Within B1WC, tetragonal Ga3AlN4 [I-42m] (-1.5% strain applied along the [001] axis) is found to have a calculated minimum direct band gap of 3.520 eV. As measured, Ga3AlN4 (alloy, P63mc) has a band gap of 3.95 eV (film, 106 nm, 300 K, spectroscopic ellipsometry). Within GGA-PBEsol, rhombohedral ScNiF6 [R-3] (at 6 gigapascals) is found to have a net magnetization of 0.12 μB per atom. Within r²SCAN0+SOC, rhombohedral Pb4CdSTe4 [R-3m] (+3% strain applied along the [1-100] axis) is found to have a calculated band gap of 1.11 eV. Within GGA-PBEsol, cubic Rh2CuAl [Fm-3m] is found to have an average volume per atom of 12.8 Å3/atom. trigonal Na3HF2 [P-3m1] was studied in LDA, where its average volume per atom equals 11.8 Å3/atom. Within GGA-PBEsol, tetragonal NiNbAl2 [P4/mmm] is found to have a θ_D from elastic constants of 524.2 K. Within rSCAN, W2RuCu [Cmmm] (on the lattice of W2RuPt) (remark: doubtful) is found to have an average Fermi velocity of 4.628 10⁵ m/s. rhombohedral Si3Ge7 [R3m] (under biaxial strain of +1% in the (0001) plane) was studied in AM05, where its strain energy per atom equals 2.421 meV per atom and its avg. in-plane stress (+ = tension) equals 1.731 GPa.